Task: estimate the DFT (r2SCAN) result for W3MoRu2 [P4/mmm, No. 123].
Answer: density of states within about 0.2 eV of the Fermi level 1.109 states/eV per atom, Drude plasma energy (mean over directions) 5.418 eV, Drude plasma energy (in the basal plane) 5.318 eV, Drude plasma energy (along c) 5.612 eV, resistivity times mean free path, ρλ (mean over directions) 7.255 10⁻¹⁶ Ω m² and resistivity times mean free path, ρλ (in the basal plane) 7.003 10⁻¹⁶ Ω m²

Task: estimate the DFT (PBEsol) result for SrAgIn [Imm2, No. 44].
Answer: formation energy -0.41 eV per atom

Task: estimate the LAK result for AgNiP [F-43m, No. 216].
Answer: formation energy 0.17 eV per atom

Task: estimate the DFT (PBEsol) result for Rb2GaScO4 [P2/m, No. 10].
Answer: volume 13.7 Å³ per atom

Q: What does MACE-MPA-0 (machine-learned potential) give for Ti2MoVN4 [P3m1, No. 156]?
A: The shear modulus (Hill average) is 166.9 GPa, the Young's modulus (Hill average) is 432.4 GPa, the elastic constant C11 is 589.7 GPa, the elastic constant C12 is 218.6 GPa, the elastic constant C13 is 218.4 GPa and the elastic constant C33 is 692.0 GPa.

Q: What does DFT (r2SCAN) give for MgB2GeN4 [I-42m, No. 121]?
A: The formation energy is -0.58 eV per atom.

Q: What does hybrid DFT (HSE06) give for LaSc2Ga3 [P4/mmm, No. 123]?
A: The calculated band gap is 0.00 eV.

Task: estimate the hybrid DFT (HSE06) result for CdZn3SSe3 [Cm, No. 8].
Answer: calculated band gap 2.14 eV

Q: What does DFT-LDA give for YHfInGa [F-43m]?
A: The calculated band gap is 0.00 eV.

Task: estimate the DFT (PBEsol) result for diboron trisulfide (B2S3) [Cmc21, No. 36] (+1% [100] uniaxial strain, lateral dimensions fixed).
Answer: static dielectric constant 8.6

Q: What does DFT (PBEsol) give for Tl3NbSe4 [I-43m, No. 217]?
A: The static dielectric constant is 20.9.

Q: What does DFT (r2SCAN) give for L12 Pt3Ag [Pm-3m, No. 221] (+1% axial strain in the [110] direction)?
A: The volume is 15.7 Å³ per atom.
As measured, unstrained Pt3Ag (Pm-3m) has a volume of 14.83 Å³/atom (diffraction).

Q: What does DFT (PBEsol) give for ScGaAl2N4 [Pmm2, No. 25] (-1% equibiaxial strain in (001))?
A: The lowest optical phonon at the zone centre (negative if imaginary) is 143.0 cm⁻¹, the mean electronic relative permittivity is 5.649 and the long-wavelength refractive index (mean over directions) is 2.377.

Q: What does DFT (PBEsol) give for Ba2Sr2AsSbI2 [P2/m, No. 10]?
A: The elastic Debye temperature is 170.4 K.

Q: What does GFN1-xTB (tight binding) give for B4P2AsSb [Amm2]?
A: The calculated smallest direct gap is 1.113 eV.

Q: What does hybrid DFT (HSE06) give for chalcopyrite BeGeAs2?
A: The formation energy is -0.26 eV per atom.

Task: estimate the hybrid DFT (HSE06) result for SrAgLaIn [P4mm, No. 99] (lattice fixed to that of SrMgLaIn).
Answer: density of states within about 0.2 eV of the Fermi level 0.643 states/eV per atom

Task: estimate the rVV10 result for Sn2In2Te5 [P-3m1, No. 164].
Answer: elastic constant C33 42.79 GPa, elastic constant C44 3.92 GPa and Poisson's ratio (Hill average) 0.401

Task: estimate the DFT (PBEsol) result for Ag2HgPbSTe3 [Cm].
Answer: lowest optical phonon at the zone centre (negative if imaginary) 25.56 cm⁻¹

Task: estimate the r²SCAN+D3(BJ) result for Na2Ga2SSe3 [R3m, No. 160].
Answer: volume 25.1 Å³ per atom

Task: estimate the hybrid DFT (HSE06) result for δ′-Ti2N [I41/amd] (+2% biaxial strain in the (001) plane).
Answer: density of states within about 0.2 eV of the Fermi level 0.294 states/eV per atom, energy relative to the unstrained cell 14.93 meV/atom and mean in-plane stress, positive in tension 9.200 GPa

Q: What does hybrid DFT (HSE06) give for Mg4ZnS5 [R3m, No. 160]?
A: The formation energy is -1.44 eV per atom.

Q: What does B3LYP give for KCoO2 [P4/nmm] (+2% biaxial strain in the (001) plane) (remark: not the ground state)?
A: The lowest optical phonon at the zone centre (negative if imaginary) is 101.7 cm⁻¹.

Q: What does PET-OMat-S (machine-learned potential) give for Y3Pd2Ga [P4/mmm, No. 123]?
A: The lowest optical phonon at the zone centre (negative if imaginary) is 61.39 cm⁻¹.